DFT results

Compound & Symmetry & System & experimental value & Functional & Remark & Result \\
\hline
TiCo4Cu & F-43m & - & - & PBEsol & - & unit-cell parameter a 6.505 Å \\
Nb6FeSn & Pm-3 & Zn replacing Fe, on 1 of 4 sublattice sites & - & PBEsol & - & unit-cell parameter a 5.155 Å; average bond length at the dopant site (12 nearest neighbors) 2.902 Å; per-atom volume change ΔV/V0 0.811 % \\
Cd2HgSe3 & Imm2 & Li replacing Hg, on 1 of 5 sublattice sites & - & r2SCAN & - & unit-cell parameter a 4.329 Å; lattice parameter b 12.98 Å; c-axis length 6.098 Å; average bond length at the dopant site (4 nearest neighbors) 2.537 Å; per-atom volume change ΔV/V0 -1.756 % \\
GaAl3B4CN7 & P1 & pair in the far arrangement & - & r2SCAN & - & unit-cell parameter a 5.582 Å; lattice parameter b 5.945 Å; c-axis length 9.686 Å; shortest C–C distance 3.521 Å \\
α-As2Te3 & C2/m & - & a = 14.342, b = 4.016, c = 9.89 Å (300 K, powder X-ray diffraction, on the paper's own axes) & r2SCAN+D3(BJ) & - & unit-cell parameter a 14.62 Å; lattice parameter b 4.014 Å; c-axis length 9.995 Å \\
NbCo5 & C2/c & - & - & PBEsol & - & unit-cell parameter a 7.592 Å; lattice parameter b 4.383 Å; c-axis length 8.563 Å \\
HfFeIrGa & F-43m & - & - & r2SCAN & - & unit-cell parameter a 6.149 Å; volumetric mass density 14.18 g/cc; ⟨dNN⟩ 2.663 Å; shortest interatomic contact 2.663 Å \\
In3Al4P4Sb3 & R3m & - & - & PBEsol & - & unit-cell parameter a 4.153 Å; c-axis length 72.70 Å \\
Sc4Se3S & Cmmm & Cl substituting for Se (site 2 of 2), 1 in 12 & - & r2SCAN & - & unit-cell parameter a 7.666 Å; lattice parameter b 10.80 Å; c-axis length 3.800 Å; average bond length at the dopant site (6 nearest neighbors) 2.787 Å; per-atom volume change ΔV/V0 -0.292 % \\
L21 FeCo2Ga & - & Al replacing Fe, on 1 of 8 sublattice sites & - & r2SCAN & - & unit-cell parameter a 5.673 Å; average bond length at the dopant site (8 nearest neighbors) 2.475 Å; per-atom volume change ΔV/V0 0.099 % \\
Ge2Si5 & C2/m & Sn replacing Si (site 3 of 5), on 1 of 30 sublattice sites & - & r2SCAN & - & unit-cell parameter a 17.03 Å; lattice parameter b 3.916 Å; c-axis length 9.564 Å; average bond length at the dopant site (4 nearest neighbors) 2.555 Å; per-atom volume change ΔV/V0 1.417 % \\
Ag3VSSe3 & R3m & Cl substituting for S, 1 in 4 & - & r2SCAN & - & unit-cell parameter a 8.567 Å; c-axis length 10.96 Å; average bond length at the dopant site (4 nearest neighbors) 2.701 Å; per-atom volume change ΔV/V0 2.146 % \\
CaSnO3 & R-3 & Te substituting for Sn, 1 in 6 & - & r2SCAN & - & unit-cell parameter a 5.556 Å; c-axis length 15.23 Å; average bond length at the dopant site (6 nearest neighbors) 2.183 Å; per-atom volume change ΔV/V0 1.473 % \\
Ba2GaSe & P21/m & - & - & r2SCAN & - & unit-cell parameter a 4.777 Å; lattice parameter b 4.544 Å; c-axis length 13.91 Å; volumetric mass density 4.728 g/cc; ⟨dNN⟩ 3.138 Å; mean interatomic distance between gallium and its 2 nearest neighbouring atoms 2.650 Å \\
Y2ScAg & P4/mmm & - & - & r2SCAN & - & unit-cell parameter a 3.543 Å; c-axis length 8.482 Å \\
hexagonal CrSi2 & - & Br replacing Si, on 1 of 18 sublattice sites & - & r2SCAN & doubtful & unit-cell parameter a 4.411 Å; c-axis length 6.408 Å; average bond length at the dopant site (10 nearest neighbors) 2.606 Å; per-atom volume change ΔV/V0 3.631 % \\
ZrSn3S4Se4 & C2/m & As replacing S (next to 3 Sn), dopant: As, 12.5% & - & r2SCAN & - & unit-cell parameter a 13.25 Å; lattice parameter b 7.521 Å; c-axis length 7.738 Å; average bond length at the dopant site (3 nearest neighbors) 2.701 Å; per-atom volume change ΔV/V0 0.848 % \\
famatinite Cu3SbS4 & - & Sn replacing S, dopant: Sn, 6.25% & - & PBEsol & - & unit-cell parameter a 5.355 Å; c-axis length 10.73 Å; average bond length at the dopant site (4 nearest neighbors) 2.683 Å; per-atom volume change ΔV/V0 1.206 % \\
Ga2AlN2P & Imm2 & - & - & HSE06 & - & unit-cell parameter a 3.388 Å; lattice parameter b 10.13 Å; c-axis length 4.789 Å; volumetric mass density 4.554 g/cc; ⟨dNN⟩ 1.988 Å; shortest interatomic contact 1.907 Å \\
Sc2Te3 & Fddd & - & a = 8.222, b = 11.629, c = 24.608 Å (298 K, diffraction, on the paper's own axes); Sc2Te3 (phase not stated): density = 5.29 g/cm³ & HSE06 & - & unit-cell parameter a 8.305 Å; lattice parameter b 11.71 Å; c-axis length 24.78 Å; volumetric mass density 5.213 g/cc; ⟨dNN⟩ 2.902 Å; shortest interatomic contact 2.898 Å \\
Ge3Si8C & Cm & - & - & r2SCAN & - & unit-cell parameter a 8.886 Å; lattice parameter b 3.765 Å; c-axis length 14.93 Å \\
Cs2NiBr5 & I4mm & - & - & r2SCAN & - & unit-cell parameter a 7.655 Å; c-axis length 10.34 Å; volumetric mass density 3.970 g/cc; ⟨dNN⟩ 2.733 Å; shortest interatomic contact 2.383 Å \\
tetragonal InTe & I4/mcm & Si substituting for In (4-fold site), 6.25% Si & - & r2SCAN & - & unit-cell parameter a 8.610 Å; c-axis length 7.133 Å; average bond length at the dopant site (4 nearest neighbors) 2.578 Å; per-atom volume change ΔV/V0 -0.877 % \\
KBa2O6I & R-3 & Sr replacing K, on 1 of 4 sublattice sites & - & r2SCAN & - & unit-cell parameter a 6.200 Å; c-axis length 14.74 Å; average bond length at the dopant site (6 nearest neighbors) 2.427 Å; per-atom volume change ΔV/V0 0.505 % \\
HfGeO4 & C2/c & P replacing O, on 1 of 16 sublattice sites & - & r2SCAN & - & unit-cell parameter a 6.898 Å; lattice parameter b 10.64 Å; c-axis length 4.873 Å; avg. dopant–NN distance 2.194 Å; per-atom volume change ΔV/V0 5.602 % \\
Y2GaTe & C2/c & Si substituting for Ga, 1 in 10 & - & r2SCAN & - & unit-cell parameter a 4.354 Å; lattice parameter b 23.32 Å; c-axis length 4.161 Å; average bond length at the dopant site (9 nearest neighbors) 2.977 Å; per-atom volume change ΔV/V0 -0.427 % \\
ScAgTe2 & P-3m1 & Se replacing Te, dopant: Se, 12.5% & - & HSE06 & - & unit-cell parameter a 4.167 Å; c-axis length 6.922 Å; average bond length at the dopant site (6 nearest neighbors) 2.911 Å; per-atom volume change ΔV/V0 -1.916 % \\
ZrFeCo4 & F-43m & Zn replacing Fe, on 1 of 4 sublattice sites & - & r2SCAN & - & unit-cell parameter a 6.747 Å; average bond length at the dopant site (16 nearest neighbors) 2.830 Å; per-atom volume change ΔV/V0 0.436 % \\
huntite-type LaFe3B4O12 & - & - & a = 9.592, c = 7.597 Å (diffraction) & HSE06 & not the ground state & unit-cell parameter a 9.618 Å; c-axis length 7.685 Å \\
Bi2Fe4SO8 & Pm & near pair & - & r2SCAN & not the ground state & unit-cell parameter a 8.001 Å; lattice parameter b 6.283 Å; c-axis length 8.308 Å; shortest S–S distance 2.887 Å \\
BaAlP2O8 & P-3m1 & Te replacing P, dopant: Te, 25% & - & r2SCAN & - & unit-cell parameter a 5.045 Å; c-axis length 7.507 Å; average bond length at the dopant site (4 nearest neighbors) 1.811 Å; per-atom volume change ΔV/V0 2.005 % \\
LaAg9Zn3 & P-1 & Pb substituting for Ag (10-fold site), 1 in 18 & - & r2SCAN & - & unit-cell parameter a 5.300 Å; lattice parameter b 7.072 Å; c-axis length 7.280 Å; average bond length at the dopant site (10 nearest neighbors) 2.924 Å; per-atom volume change ΔV/V0 2.425 % \\